Computed values

AlC2PV4 (space group No. 187) was studied in GGA-PBEsol, where its ρ(300 K) equals 15.7 μΩ·cm. Within HSE, SrNiAuCd (space group R3m) (+4.5% biaxial strain in the (11-20) plane) is found to have an electronic density of states near the Fermi level (within about 0.2 eV) of 0.379 states/eV per atom, a ⟨vF⟩ of 6.870 10⁵ m/s and a half-trace of the in-plane stress tensor (compression negative) of 2.500 GPa. Al4SnO8 (aluminum tin oxide) (space group No. 12) was studied in GGA-PBEsol, where its electron effective mass equals 0.40 m_e. Within GGA-PBEsol, BrCl2K3 (space group No. 164) is found to have a formation enthalpy of -1.96 eV per atom. magnesium metavanadate (space group No. 12) (-0.8% isotropic strain within the (010) plane) was studied in PET-OMat-S (machine-learned potential) (remark: without LO-TO splitting), where its top zone-centre optical mode equals 964 cm⁻¹. Measurements on unstrained MgV2O6 (C2/m) find a highest zone-centre phonon of 925 cm⁻¹ (powder, Raman). Sn7C (space group Pmm2) was studied in SevenNet-l3i5 (machine-learned potential), where its lowest zone-centre optic mode frequency (negative when imaginary) equals 29.60 cm⁻¹. Within vdW-DF3-opt1, litharge (lead(II) oxide) is found to have a volume of 19.9 Å^3/atom. As measured, it has a volume of 19.64 Å³/atom (diffraction). Within GGA-PBEsol, CuNiGe4 (copper nickel germanide) (space group No. 166) (remark: without LO-TO splitting) is found to have a top zone-centre optical mode of 209 cm⁻¹. TiPdGe (titanium palladium germanide) (space group No. 189) was studied in GGA-PBEsol, where its electronic density of states near the Fermi level (within about 0.4 eV) equals 0.637 states/eV per atom. Ta2WB2 (space group P4/mbm) was studied in GGA-PBEsol, where its ρ(300 K) equals 19.0 μΩ·cm. Within MS1, B2 AlPd (space group No. 221) is found to have a volume of 14.1 Å^3/atom. Within PBEsol+DMFT, Hf3Ru6In2Ga (space group Immm) is found to have a calculated Eg of 0.00 eV. CsLiAg2Te2 (cesium lithium silver telluride) (space group No. 164) was studied in GGA-PBEsol, where its hole conductivity effective mass (directional harmonic mean) equals 0.204 m_e. Within HSE06+D3(BJ), ordered AuBr0.5I0.5 (space group No. 113) is found to have a volume of 28.9 Å^3/atom. LaYMo2N6 (lanthanum yttrium molybdenum nitride) (space group No. 38) was studied in HISS, where its calculated lowest direct bandgap equals 2.344 eV. Sr2SnSe3 (strontium tin selenide) (space group No. 164) was studied in HSE, where its calculated lowest direct bandgap equals 1.946 eV. NbSbSi (space group No. 129) was studied in r²SCAN, where its formation enthalpy equals -0.46 eV per atom. YAg2Zn2 intermetallic (space group No. 139) (-2.4% isotropic strain within the (110) plane) was studied in WC, where its volume equals 18.2 Å^3/atom. Within r²SCAN, K2Mg3SnP4 (potassium magnesium tin phosphide) (space group No. 21) is found to have a crystallographic density Dx of 2.534 g/cm^3, a mean NN distance of 2.768 Å, a lattice parameter a of 6.060 Å, a unit-cell edge length b of 14.04 Å, a lattice parameter c of 6.066 Å and a mean bond length between the Sn site and its 4 nearest neighbours of 2.550 Å. MoPtAl2 (space group P4/mmm) (-1% biaxial strain in the (001) plane) was studied in WC, where its electronic density of states near the Fermi level (within about 0.2 eV) equals 0.742 states/eV per atom and its ⟨vF⟩ equals 3.099 10⁵ m/s. Within HSE03, CoAlSi (cobalt aluminum silicide) (space group No. 11) (at 9 GPa) is found to have a volume of 12.6 Å^3/atom. AsCaMn2N (space group No. 63) was studied in GGA-PBEsol (remark: not the ground state), where its magnetic moment equals 0.45 μB per atom. TiTaMo2 intermetallic (space group No. 47) was studied in GGA-PBEsol, where its Poisson's ratio (Hill) equals 0.372, its longitudinal sound velocity vl (polycrystalline) equals 5.177 km/s, its S-wave velocity of the polycrystalline material equals 2.339 km/s and its Debye temperature from elastic wave velocities equals 312.4 K. Within GGA-PBEsol, Sc2ZnAl intermetallic (space group No. 51) is found to have a formation enthalpy of -0.43 eV per atom. Within MACE-MPA-0+D3(BJ) (machine-learned potential), AgCNO (space group No. 63) (+2% isotropic strain within the (100) plane) (remark: doubtful: it relaxed to a cell whose proportions differ from the given one's by over 8%) is found to have a volume of 15.6 Å^3/atom. Within HSE, Cu2GeMgSe2Te2 (space group No. 42) is found to have a formation enthalpy of -0.50 eV per atom. Within r²SCAN, BaHfN2 (space group P4/nmm) is found to have a static relative permittivity of 27.7. HfIrAu2 intermetallic (space group No. 123) was studied in r²SCAN, where its formation enthalpy equals -0.41 eV per atom. Within GGA-PBEsol, Al4As2InSb3 (space group No. 160) (remark: without LO-TO splitting) is found to have a top zone-centre optical mode of 358 cm⁻¹. As2CaO2Sc2Sr (space group No. 6) (same cell size and shape as SrCaSc2P2O2) was studied in HSE, where its calculated lowest direct bandgap equals 1.084 eV. Within WC, Au3Al2GaSe6 (gold aluminum gallium selenide) (space group No. 12) (remark: doubtful: it includes the strain energy of another functional's geometry) is found to have a formation enthalpy of -0.41 eV per atom. Within SCAN+rVV10, Hf3Sn intermetallic (space group No. 223) is found to have a volume of 20.9 Å^3/atom.